FeB-type MnB was studied in revPBE+D3, where its energy of formation equals -0.6 eV/atom. Experimentally, it has a formation enthalpy of -75.3 kJ/mol (orthorhombic, 298.15 K).
Within AM05, fct FePt is found to have an energy of formation of -0.2 eV/atom. As measured, it has a formation enthalpy of -45.9 kJ/mol (give or take 0.02).
Within LAK, α-VIr (space group Cmmm) is found to have an energy of formation of -0.6 eV/atom.
Within r²SCAN+D3, calcium ferrite-type SrIn₂O₄ is found to have an energy of formation of -2.3 eV/atom.
karrooite (MgTi₂O₅) (space group #63) was studied in LAK, where its energy of formation equals -3.3 eV/atom. As measured, it has a formation enthalpy of -2509 kJ/mol, or -3.251 eV/atom (298 K, NIST-JANAF thermochemical tables).
Within HSEsol, AsSeI (space group P21/c) is found to have an energy of formation of -0.2 eV/atom.
CsCl-type ZrCo was studied in LDA, where its energy of formation equals -0.3 eV/atom. Measurements on ZrCo (Pm-3m) find a formation enthalpy of -71.6 kJ/mol (298 K, direct synthesis calorimetry).
Within BEEF-vdW, RbOs₂O₆ (rubidium osmium oxide) (space group #227) is found to have an energy of formation of -1.2 eV/atom.
L10 NbIr was studied in RPBE, where its energy of formation equals -0.5 eV/atom.
Ba2In2Se5 (space group Pbca) was studied in LDA, where its energy of formation equals -1.3 eV/atom.
Within HSE06, tetragonal BaTiO₃ (space group #99) is found to have an energy of formation of -3.2 eV/atom. As measured, it has a formation enthalpy of -394.8 kcal/mol.
Within r²SCAN0, Eu₃Fe₅O₁₂ (europium iron oxide) (space group #230) is found to have an energy of formation of -2.5 eV/atom.
Ag₂In₂GeSe₆ (space group #9) was studied in rev-vdW-DF2, where its energy of formation equals -0.3 eV/atom.
euclase (BeAlSiO₄(OH)) was studied in B3LYP, where its energy of formation equals -2.8 eV/atom. Experiment gives BeAlSiO4(OH) (P21/c) a formation enthalpy of -2533 kJ/mol (euclase, 298 K).
α-Zn3P2 (space group P42/nmc) was studied in revPBE+D3, where its energy of formation equals -0.1 eV/atom. As measured, it has a formation enthalpy of -38 kcal/mol, or -0.33 eV/atom (298 K).
Within LDA, wurtzite MgTe is found to have an energy of formation of -0.8 eV/atom. Experimentally, it has a formation enthalpy of -208 kJ/mol (wurtzite (B4), 298 K).
Er₂CdS₄ spinel was studied in RPBE, where its energy of formation equals -1.6 eV/atom.
Na₃Li(SO₄)₂·6H₂O (space group #161) was studied in optB88-vdW, where its energy of formation equals -1.4 eV/atom.
Na2ZnGe2Se6 (space group I4/mcm) was studied in optB88-vdW, where its energy of formation equals -0.6 eV/atom.
Within PBE0, Cr₅Ge₃ (chromium germanide) (space group #140) is found to have an energy of formation of 0.0 eV/atom.
Within r²SCAN0, tetragonal BaWO₄ is found to have an energy of formation of -2.8 eV/atom. In the lab, it shows a formation enthalpy of -1703 kJ/mol, or -2.942 eV/atom (298 K).
Within r2SCAN, YbAs (ytterbium arsenide) (space group #225) is found to have an energy of formation of -1.4 eV/atom. Measurements on it find a formation enthalpy of -61.8 kcal/mol (NaCl structure).
Within r²SCAN+D4, BeTe (beryllium telluride) (space group #216) is found to have an energy of formation of -0.5 eV/atom.
Within HSE06+D3, Na2In2SiS6 (space group Cc) is found to have an energy of formation of -1.0 eV/atom.
Within rVV10, Ni₂SiO₄ (space group #227) is found to have an energy of formation of -1.7 eV/atom. In experiments on it, the formation enthalpy is -1390 kJ/mol (powder, 298.15 K).
Within revPBE+D3, TiMn2 (space group P63/mmc) is found to have an energy of formation of -0.3 eV/atom. Experimentally, it has a formation enthalpy of -86.75 kJ/mol (298 K, drop calorimetry).
Within PBE, ZnWO4 (space group P2/c) is found to have an energy of formation of -1.9 eV/atom. Measurements on it find a formation enthalpy of -1230.9 kJ/mol, or -2.1262 eV/atom (monoclinic, 298 K).
Within MACE-MPA-0 (a learned potential that was trained on PBE), at its own relaxed structure and not DFT's, the Re-Al compound Re₂Al (space group #139) is found to have an energy of formation of -0.3 eV/atom.
rutile CoF₂ was studied in HSE06+D3 (remark: D3 may have made this false), where its energy of formation equals -2.5 eV/atom. In the lab, it shows a formation enthalpy of -692 kJ/mol (single crystal, 298 K).
CrSb₂ (chromium antimonide) (space group #58) was studied in BEEF-vdW, where its energy of formation equals 0.1 eV/atom.
Within vdW-DF2, B20 OsSi is found to have an energy of formation of -0.1 eV/atom. Measurements on it find a formation enthalpy of -65.2 kJ/mol, or -0.338 eV/atom (298 K).
the Pd-Al compound Pd₂Al (space group #62) was studied in optB88-vdW, where its energy of formation equals -0.8 eV/atom.